When HfZrC2 (R-3m) is calculated with GGA-PBE, the density of electronic states g(E) within roughly 0.2 eV on either side of the Fermi level is 0.148 states/eV per atom.
Experiment gives unstrained ZrPtSi (Pnma) a volume of 16.17 Å³/atom (295 K, diffraction). We ran DFT-LDA on ZrPtSi (F-43m) (-0.5% biaxial strain in the (001) plane) and found that its volume per atom is 18 A^3/atom.
When a 2D form of ordered CdS0.5Se0.5 is calculated with SevenNet-0 (machine-learned potential), the mean 2D Young's modulus is 59.87 N/m.
When Hf3Nb3CN5 (P2/m) is calculated with GGA-PBE, the density of electronic states g(E) within roughly 0.4 eV on either side of the Fermi level is 0.354 states/eV per atom.
Experiment gives AgReO4 (I41/a) a volume of 14.18 Å³/atom (297 K, diffraction). We ran GGA-PBEsol on scheelite-type silver perrhenate and found that its volume per atom is 13 A^3/atom.
We ran GGA-PBE on HfSnSi2O8 (I-4m2) and found that its bulk modulus is 198 GPa.
We ran GGA-PBE on tetragonal pentatantalum trisilicide (-1% biaxial strain in the (001) plane) and found that its density of electronic states g(E) within roughly 0.4 eV on either side of the Fermi level is 0.351 states/eV per atom.
We ran GGA-PBE on Ge2CSe6 (C222) (at 4.5 GPa) and found that its distance from C to its farthest first-shell neighbor is 1.979 Å and its volumetric change is -11.13 %.
We ran Stillinger-Weber (force field) on CdHg3Se4 (P-43m) (-0.5% biaxial strain in the (001) plane) (remark: without LO-TO splitting) and found that its maximum zone-center phonon frequency (no LO-TO splitting) is 234 1/cm.
We ran r²SCAN on Hf5NbC6 (C2/m) (-2% biaxial strain in the (001) plane) and found that its density of electronic states g(E) within roughly 0.4 eV on either side of the Fermi level is 0.162 states/eV per atom and its average in-plane stress (σ_xx + σ_yy)/2 (tensile > 0) is -12.87 GPa.
We ran PET-OMat-S (machine-learned potential) on ordered Mg0.5Zn0.5SiN2 (Pc) (+2.4% uniaxial strain along [010]) and found that its E_strain is 5.318 meV per atom and its uniaxial stress σ (positive in tension) is 6.667 GPa.
When ordered ZnGe0.5Si0.5N2 (P2_1) (+1.5% biaxial strain in the (100) plane) is calculated with PET-OMat-S (machine-learned potential), the E_strain is 5.719 meV per atom and the average in-plane stress (σ_xx + σ_yy)/2 (tensile > 0) is 5.353 GPa.
In the lab, NiSe (hexagonal, P63/mmc) at ambient pressure shows a density of 7.2 g/cm³ (298 K). In the lab, NiSe (β, NiAs type, P63/mmc) at ambient pressure shows a = 3.66, c = 5.33 Å. We ran r²SCAN on hexagonal nickel(II) selenide (P6_3/mmc) (at 7.5 GPa) and found that its length of lattice vector a is 3.595 Å, its length of lattice vector c is 5.149 Å, its theoretical density is 7.932 g/cm³, its mean NN distance is 2.442 Å, its shortest center-to-vertex distance in the Ni coordination polyhedron is 2.442 Å and its distance from Ni to its farthest first-shell neighbor is 2.574 Å.
When Mg2Pd (P6222) is calculated with MACE-MPA-0 (machine-learned potential), the enthalpy of formation is -0.5 eV atom⁻¹.
As measured, CdS (α (hexagonal), P63mc) has a formation enthalpy of -162 kJ/mol, or -0.84 eV/atom (298 K). When cadmium(II) sulfide (P-6m2) is calculated with PBE+D3(BJ), the enthalpy of formation is -0.4 eV atom⁻¹.
When cesium lithium chromate (F-43m) is calculated with r²SCAN, the calculated energy band gap is 3.2 eV.
When ordered In0.5Ga0.5Bi (P-4m2) is calculated with GGA-PBE (remark: doubtful), the density of electronic states g(E) within roughly 0.2 eV on either side of the Fermi level is 0.128 states/eV per atom.
When Mg2CdHg3O6 (R3) (+2% biaxial strain in the (0001) plane) is calculated with GGA-PBEsol, the length of lattice vector a is 6.101 Å, the length of lattice vector c is 17.17 Å, the theoretical density is 7.732 g/cm³, the mean NN distance is 2.081 Å, the shortest center-to-vertex distance in the Cd coordination polyhedron is 2.161 Å and the distance from Cd to its farthest first-shell neighbor is 2.249 Å.
When Ta3Mo (P2/m) (on the lattice of W3Mo) is calculated with rev-vdW-DF2, the density of electronic states g(E) within roughly 0.2 eV on either side of the Fermi level is 0.955 states/eV per atom.
When zinc diselenite (C2/c) is calculated with GGA-PBEsol, the theoretical density is 4.762 g/cm³, the mean NN distance is 1.762 Å, the length of lattice vector a is 7.950 Å, the lattice constant b is 10.66 Å, the length of lattice vector c is 5.581 Å and the conventional unit-cell parameter β is 116.6 deg.
We ran PET-OMat-S (machine-learned potential) on IrPt3Si4 (Pm) (-3% uniaxial strain along [001]) and found that its volume per atom is 15 A^3/atom.
When AuAg3In (R3m) (-1.5% biaxial strain in the (0001) plane) is calculated with GGA-PBEsol, the volume per atom is 18 A^3/atom.
When Ti2Al3C4 (P6_3/mmc) is calculated with PET-MAD-S 1.6 (machine-learned potential) (remark: without LO-TO splitting), the maximum zone-center phonon frequency (no LO-TO splitting) is 903 1/cm.
We ran GGA-PBE on TaNbO5 (Pm) (-0.75% uniaxial strain along [100]) (remark: doubtful) and found that its reciprocal of the direction-averaged inverse hole effective mass is 2.260 mₑ.
When ε-cobalt monosilicide (+0.8% biaxial strain in the (111) plane) is calculated with B3LYP, the calculated energy band gap is 0.6 eV.
When MnCoB4 (Pmm2) (+1.2% biaxial strain in the (001) plane) is calculated with revPBE, the density of electronic states g(E) within roughly 0.2 eV on either side of the Fermi level is 0.264 states/eV per atom.
We ran AM05 on InYAs2N4 (P-4m2) and found that its density of electronic states g(E) within roughly 0.2 eV on either side of the Fermi level is 0.068 states/eV per atom.
We ran GGA-PBE on TiSiO4 (Cmmm) and found that its calculated min. direct gap is 1.123 eV.
We ran GGA-PBEsol on a sheet of WMoSeS2Te and found that its length of lattice vector a is 3.264 Å, its lattice constant b is 5.632 Å, its mean NN distance is 2.468 Å, its thickness d from the bottommost to the topmost atom is 3.438 Å, its shortest center-to-vertex distance in the S coordination polyhedron is 2.393 Å and its distance from S to its farthest first-shell neighbor is 2.418 Å.
When ordered Cd0.5Zn0.5S (P3m1) is calculated with PW91, the volume per atom is 23 A^3/atom.
When ordered CdS0.5Te0.5 (R3m) (+1% uniaxial strain along [1-100]) is calculated with GGA-PBEsol, the length of lattice vector a is 4.381 Å, the length of lattice vector c is 42.70 Å, the theoretical density is 5.437 g/cm³, the mean NN distance is 2.623 Å, the shortest center-to-vertex distance in the Cd coordination polyhedron is 2.517 Å and the distance from Cd to its farthest first-shell neighbor is 2.811 Å.
When Mg3SSe2 (P-3m1) is calculated with r²SCAN, the reciprocal of the direction-averaged inverse hole effective mass is 0.456 mₑ.